evGW@r2SCAN predicts that ordered Si<sub>0.5</sub>Ge<sub>0.5</sub> (space group Pnnm) has a calculated bandgap energy of 0.99 eV. As measured, Si0.5Ge0.5 (alloy, amorphous) has an optical gap of 1.43 eV (film, hydrogenated a-Si,Ge:H, about 50 at.% Ge, magnetron sputtered, Tauc plot).
SG4 gives TiCu<sub>3</sub> (space group Pmmn) (-1.5% uniaxial strain along [100], other dimensions held) a calculated bandgap energy of 0.00 eV.
PBEsol+D3(BJ) predicts that Ga2AlP3 (space group I-4m2) (at 4.5 GPa) has a calculated bandgap energy of 1.38 eV.
HISS gives IrRh2Te3S6 (space group C2/m) a calculated bandgap energy of 0.00 eV.
DFT (LDA) predicts that Pb2TeCl2 (space group P-3m1) has a calculated bandgap energy of 1.35 eV.
GW (G₀W₀@HSE06) gives luzonite-type In<sub>0.25</sub>Ga<sub>0.75</sub>P a calculated bandgap energy of 2.29 eV.
DFT-PBEsol predicts that W<sub>5</sub>Mo (space group P-3m1) has a calculated bandgap energy of 0.00 eV.
DFT-HSE06 gives HfO2 (space group P42/nmc) a calculated bandgap energy of 6.36 eV. Experimentally, HfO2 (amorphous) has a band gap of 5.7 eV (electron energy loss spectroscopy).
DFT-HSE06 gives LaNiCuSi (space group P-6m2) (on the lattice of SrNiCuSi) a calculated bandgap energy of 0.00 eV.
GW (G₀W₀@HSE06) gives 1T-HfS2 (space group P-3m1) (+3% uniaxial strain along [1-100]) a calculated bandgap energy of 2.19 eV. Experimentally, unstrained HfS2 (P-3m1) has a band gap of 2.06 eV (20 K, transmittance and thermoreflectance).
DFT-HSE06 predicts that VCr<sub>3</sub>Se<sub>3</sub>S<sub>3</sub> (space group P1) (remark: not the ground state) has a calculated bandgap energy of 0.70 eV.
r2SCAN0 gives B<sub>3</sub>PAsSb (space group P3m1) (-2.25% biaxial strain in the (0001) plane) a calculated bandgap energy of 1.60 eV.